First-principles data

DFT-PBEsol run on Ag3NbS2Te2 (Cmm2) finished: bulk modulus K = 28 GPa
DFT-r2SCAN run on α-cristobalite-like carbon dioxide finished: bulk modulus K = 143 GPa; vs experiment: CO2 (Pa-3): bulk modulus 8 GPa (from measured speeds of sound)
PET-OMAD-S (machine-learned potential) run on CSi11 (Pmm2) finished: bulk modulus K = 97 GPa
DFT-HSE06 run on TiNi5P (P4/mmm) finished: bulk modulus K = 208 GPa
DFT-PBEsol run on HfAuGa (F-43m) finished: bulk modulus K = 138 GPa
DFT-PBEsol run on YTlGeI6 (P312) finished: bulk modulus K = 15 GPa
PET-OMAD-S (machine-learned potential) run on Ag3NbSeTe3 (R3m) finished: bulk modulus K = 23 GPa
PET-MAD-S 1.6 (machine-learned potential) run on KScCdF6 (P312) finished: bulk modulus K = 36 GPa
PET-MAD-S 1.6 (machine-learned potential) run on HfZrAs2S2 (Imm2) finished: bulk modulus K = 98 GPa
SevenNet-l3i5 (machine-learned potential) run on Ca2PtO4 (Cmmm) finished: bulk modulus K = 96 GPa
PET-MAD-S 1.6 (machine-learned potential) run on Pd3PtGe4 (Pm) finished: bulk modulus K = 123 GPa
SevenNet-0 (machine-learned potential) run on Ca2Rh3Cu2B4 (Fmmm) finished: bulk modulus K = 143 GPa
EAM (force field) run on Au3Pd2 (Immm) finished: bulk modulus K = 175 GPa
SevenNet-0 (machine-learned potential) run on Sc2SnN (R-3m) finished: bulk modulus K = 137 GPa
DFT-PBEsol run on YAlN2 (C2/m) finished: bulk modulus K = 129 GPa
DFT-PBEsol run on Ba3As2P4N8O6 (P-1) finished: bulk modulus K = 81 GPa